Simulation summary

Calculations on CHf2In2Ti4 (I4/mmm) with r2SCAN+SOC yield a density of states within about 0.2 eV of the Fermi energy of 0.900 states/eV per atom.
With HISS+SOC, we obtain for the BaNb2O8Sn (100) surface (C2/m) (9.0 Å slab) a calculated bandgap of 3.49 eV.
Calculations on substitutional Te on the Sb site (Te_{Sb}) (8-fold site) in BaCaSb2Zn (Cmc2_1) (sublattice concentration 1/12) with PBEsol+D3 (remark: doubtful: it includes the strain energy of another functional's geometry) yield a substitution energy E_sub of -0.41 eV.
With r2SCAN+rVV10, we obtain for the BaCoF6 (11-20) surface (R-3m) (7.3 Å slab) an ionization energy of 8.87 eV.
Calculations on the (110) surface of HfTi2V2N5 (I4/mmm) (8.5 Å film) with HSE06 yield a calculated bandgap of 0.00 eV.
With GAM, we obtain for Si substituting for Ga in Heusler Co2MnGa (Fm-3m) (1 in 8) a density of states within about 0.4 eV of the Fermi energy of 0.849 states/eV per atom, a degree of spin polarisation around E_F of -9.68 %, a net spin magnetic moment per cell of 38.22 μB and a maximum local spin moment of 3.211 μB.
With r2SCAN+SOC, we obtain for a two-dimensional structure of Hf3S8Ti (R-3m) (2-layer) a calculated bandgap of 0.87 eV.
With HSE06, we obtain for the Ge3Si (100) surface (P2_1/m) (H-terminated 13.7 Å slab) an ionization energy of 4.66 eV.
Calculations on the (001) surface of ε-Cu3Sn (Pmmn) (14.3 Å film) with r2SCAN yield an E_vac − E_F of 4.56 eV.
With PBEsol, we obtain for the (100) surface of hashemite (barium chromate(VI)) (9.0 Å slab) a surface energy σ of 0.46 J m-2.
Calculations on the Ba4OP2 (110) surface (Cmce) (13.0 Å slab) with PBEsol yield a conduction band minimum below the vacuum level of 1.46 eV.
With r2SCAN, we obtain for the Co2HfP2 (10-11) surface (P-3m1) (13.9 Å slab) a mean nearest-neighbour distance of 2.240 Å, a slab thickness between the outermost nuclei of 12.35 Å and a minimum nearest-neighbour distance of 2.100 Å.
With r2SCAN, we obtain for a neutral Ba self-interstitial (Ba_{i}) in BaMoO6Sb (P312) (27-atom host supercell) a greatest distance moved by any host atom of 1.502 Å.
With r2SCAN, we obtain for GaPt2SbZr2 (I-42d) a calculated bandgap of 1.21 eV.
Calculations on Ag6InSr2 (P-3m1) with OFR2 yield a ΔH_f of -0.22 eV per atom.
Calculations on Nb5PdTa2 (I4/mmm) with HSE06 yield a density of states within about 0.4 eV of the Fermi energy of 0.804 states/eV per atom.
Calculations on Np2Pd2In (P4/mbm) with r2SCAN (remark: not the ground state) yield a density of states within about 0.2 eV of the Fermi energy of 0.746 states/eV per atom, a degree of spin polarisation around E_F of 35.73 % and a maximum local spin moment of 3.862 μB.
With BEEF-vdW, we obtain for the Co2Sc5 (110) surface (C2/c) (10.8 Å slab) a density of states within about 0.2 eV of the Fermi energy of 1.091 states/eV per atom.
Calculations on a neutral vacant Cl site (Va_{Cl}) in Cl6K2S (Fm-3m) (36-atom host supercell, chemical potentials taken from the elemental phases) with MS-PBEl (remark: doubtful: it includes the strain energy of another functional's geometry) yield a formation energy E_f of 0.59 eV.
With PBEsol+DMFT, we obtain for the HfN4Nb2V (11-20) surface (P3m1) (4.4 Å slab) a maximum long-time d-shell magnetic moment in the paramagnetic phase of 0.418 μB, a largest instantaneous d-electron local moment of 1.782 μB and an effective mass enhancement of 1.156.
Calculations on Mo3O16WZr2 (P1) with PBEsol yield a median optical transition energy of 6.404 eV and a mixing enthalpy with respect to C2/c ZrMo2O8 and C2/c ZrW2O8 of 2.276 meV per atom.
Calculations on Al3Ca2Pt4Si (P-4m2) with LDA yield a density of states within about 0.4 eV of the Fermi energy of 0.487 states/eV per atom.
Calculations on the CHf2N (110) surface (P4/nmm) (6.8 Å slab) with HSE06 yield a density of states within about 0.2 eV of the Fermi energy of 0.169 states/eV per atom.
With WC, we obtain for InGa4N4Sb (Imm2) a density of states within about 0.4 eV of the Fermi energy of 0.099 states/eV per atom.
Calculations on substitutional Fe on the Cr site (Fe_{Cr}) in CrN2W (Cm) (sublattice concentration 1/8) with PBEsol yield a unit cell dimension a of 4.923 Å, a length of lattice vector b of 2.869 Å, a c of 5.511 Å, an avg. dopant–NN distance (6 neighbors) of 2.134 Å and a relative change in mean atomic volume of 0.124 %.
With PBEsol, we obtain for a neutral Cr self-interstitial (Cr_{i}) in Cr3S8Ta (R-3m) (24-atom host supercell, chemical potentials taken from the elemental phases) a formation energy E_f of -1.04 eV.
Calculations on a film with its surfaces parallel to the (110) planes of SeZr3 (thickness of about 8 Å, with substitution of the outermost Zr by Hf) with HSE06 yield a calculated bandgap of 0.00 eV.
Calculations on BaGa2O7Sb2 (R32) with TASK yield a directional harmonic mean hole mass ⟨1/m_h*⟩⁻¹ of 1.539 m0.
When K2OsO2Cl4 (I4/mmm) is measured, the volume is 23.76 Å³/atom (diffraction). With SevenNet-l3i5 (machine-learned potential), we obtain for K2OsO2Cl4 (I4/mmm) a volume per atom of 25.4 Å³ per atom.
With M05-2X, we obtain for a neutral O vacancy (site 4 of 4) in Co2P2O7 (P21/c) (44-atom cell) (remark: not the ground state) a calculated width of the largest electronic gap close to E_F of 8.055 eV, a calculated energy separation between the highest filled and lowest empty states of 8.055 eV, a net spin magnetic moment per cell of 24 μB and a maximum local spin moment of 2.824 μB.
Calculations on Cu4Pt (I4/m) with r2SCAN yield a unit cell dimension a of 5.771 Å, a c of 3.701 Å, a crystal density of 12.10 g/cm3, a mean nearest-neighbour distance of 2.538 Å and a minimum nearest-neighbour distance of 2.525 Å.
With PBEsol+DMFT, we obtain for a neutral Fe antisite on the Pd site (Fe_{Pd}) (10-fold site) in FePd5Sb (P4/mmm) (28-atom host supercell) a maximum long-time d-shell magnetic moment in the paramagnetic phase of 3.059 μB and a largest instantaneous d-electron local moment of 3.150 μB.